Computed values

Calculations on Sr9Ca4 in I4/m (no spin) with PBE yield a cell volume per atom of 50.2 Å3/atom.

Measurements on AgTaS3 (Cmcm) find a volume of 18.39 Å³/atom (diffraction). Calculations on AgTaS3 in Cmcm with PBE yield a cell volume per atom of 18.9 Å3/atom.

Calculations on K4Ra2SnAs4 in P63 with r2SCAN+rVV10 yield a cell volume per atom of 35.7 Å3/atom.

With r²SCAN, we obtain for LaPt3Ge2 in P6/mmm a cell volume per atom of 18.8 Å3/atom.

Calculations on CsC6(N3) in Cmcm with r2SCAN+rVV10 yield a cell volume per atom of 14.3 Å3/atom.

Calculations on BiRhTe in P213 with r2SCAN+rVV10 yield a cell volume per atom of 23.3 Å3/atom.

Calculations on Cs2Te in P63/mmc with r2SCAN+rVV10 yield a cell volume per atom of 46.8 Å3/atom.

With r2SCAN+rVV10, we obtain for Ca5Sb2Te3Cl10 in P-3m1 a cell volume per atom of 28.9 Å3/atom.

Measurements on BaGe2 (I41/amd) find a volume of 27.76 Å³/atom (diffraction). Calculations on BaGe2 in P6/mmm with r²SCAN yield a cell volume per atom of 28.3 Å3/atom.

As measured, KGaO2 (Pbca) has a volume of 15.07 Å³/atom (diffraction). With r²SCAN, we obtain for KGaO2 in Ima2 a cell volume per atom of 15.4 Å3/atom.

With r²SCAN, we obtain for KCl3 in P4/mmm a cell volume per atom of 37.0 Å3/atom.

Calculations on Zr4NiAl3 in Amm2 (no spin) with r²SCAN yield a cell volume per atom of 19.0 Å3/atom.